Calculated properties

Q: What does PET-OMat-S (machine-learned potential) give for Mg$_2$ZnAs$_2$ [I4/mmm]?
A: The lowest optical-branch frequency at the BZ center (negative for an imaginary mode) is 11.89 cm-1.

Q: What does GGA-PBEsol give for ordered Zr$_{0.75}$Ti$_{0.25}$O$_2$ [C222] (-1.5% (100) biaxial strain)?
A: The longest Ti–neighbour distance in the first coordination sphere is 2.008 Å and the ε$_⊥$ (normal to the (100) plane) is 1.869 %.

Task: estimate the revTPSS result for FeNi$_3$ [Cmmm] (remark: doubtful: it includes the strain energy of another functional's geometry).
Answer: formation energy -0.04 eV/atom

Task: estimate the rev-vdW-DF2 result for SnPbSTe [Pmn2$_1$].
Answer: mean atomic volume 29.4 Å^3/atom

Q: What does GGA-PBEsol give for LiLa2TaO6 [P21/c] (-2% biaxial strain in the (001) plane)?
A: The lattice parameter a is 5.473 Å, the cell parameter along the b axis is 5.644 Å, the c-axis lattice parameter is 9.714 Å, the mass density is 7.493 g/cm^3, the average nearest-neighbor distance is 2.067 Å and the shortest O–X distance (X in the first shell) is 1.976 Å.
As measured, LiLa2TaO6 (P21/c) has a = 5.621, b = 5.776 Å (powder X-ray diffraction, on the paper's own axes).

Task: estimate the PET-OMAD-S (machine-learned potential) result for In$_3$P$_2$Sb [P3m1] (remark: without LO-TO splitting).
Answer: highest-frequency Γ mode without LO–TO splitting 310 cm-1
Experimentally, In3P2Sb (alloy, F-43m) has a highest zone-centre phonon of 295 cm⁻¹ (film, room-temperature Raman scattering).

Q: What does r²SCAN give for TiAl (titanium aluminide) [P$\bar{6}$m2] (+0.8% (11$\bar{2}$0) biaxial strain)?
A: The mean atomic volume is 16.6 Å^3/atom.

Task: estimate the GFN1-xTB (tight binding) result for SnSi$_2$ [P6/mmm] (remark: doubtful: it relaxed to a cell whose proportions differ from the given one's by over 8%).
Answer: total-energy difference E − E_P3m1 57.33 meV/atom